We ran r2SCAN meta-GGA on a (0 0 1)-oriented surface of Zr2Si3 (Pmma) and found that its work function is 4.24 eV. We ran HSE06 hybrid DFT on GdMgZn2N16H32Cl8 (P2/m) and found that its computed band gap is 1.38 eV. When BeCdSi2As4 (I-4) is calculated with DD-r2SCANH with spin-orbit coupling, the Eg^dir − Eg (DD-r2SCANH) is 0.08 eV. When Sn5O6 (C2/c) is calculated with r2SCAN meta-GGA, the magnetic moment per atom is 0.00 μB per atom. When AgSbS2 (Pnma) is calculated with HSE06 hybrid DFT, the computed band gap is 1.20 eV. Measurements on AgSbS2 (miargyrite, monoclinic, Cc) find a band gap of 1.72 eV (powder, diffuse reflectance spectroscopy). When a (1 0 0)-oriented surface of K2HfO3 (Cmcm) is calculated with r2SCAN meta-GGA, the surface energy σ is 0.51 J m⁻². We ran r2SCAN meta-GGA on Rh3In5GaTe (Fmm2) and found that its heat of formation is -0.44 eV atom⁻¹. We ran r2SCAN+rVV10 on RaPt2 (P6/mmm) and found that its B0 is 87 GPa. We ran r2SCAN meta-GGA on a (1 0 -1)-oriented surface of Mg4ZrN4 (P-1) and found that its surface energy σ is 1.29 J m⁻². When a (1 0 0)-oriented surface of HgInGaSe2S2 (C2) is calculated with r2SCAN meta-GGA, the surface energy σ is 0.39 J m⁻². When N at an interstitial site in Y5Ge3 (P63/mcm) is calculated with r2SCAN meta-GGA, the N binding energy (one added atom) is 3.64 eV and the excess volume of the cell with one added N atom over the pristine cell is -4.1 Å³. We ran r2SCAN meta-GGA on a (0 0 1)-oriented surface of AgAu2 (P2/m) and found that its work function is 5.18 eV. We ran r2SCAN meta-GGA on NaHoTi2O6 (P21/m) and found that its density is 5.79 g/cc and its formation energy with respect to competing phases is 26 meV atom⁻¹. We ran r2SCAN meta-GGA on Ti4Ru3 (R-3) and found that its heat of formation is -0.71 eV atom⁻¹. We ran r2SCAN meta-GGA on the (112) surface of Li4CaO (P4/nmm) and found that its surface energy σ is 0.57 J m⁻². When Ca2YN2 (R-3m) is calculated with r2SCAN+rVV10, the heat of formation is -1.36 eV atom⁻¹.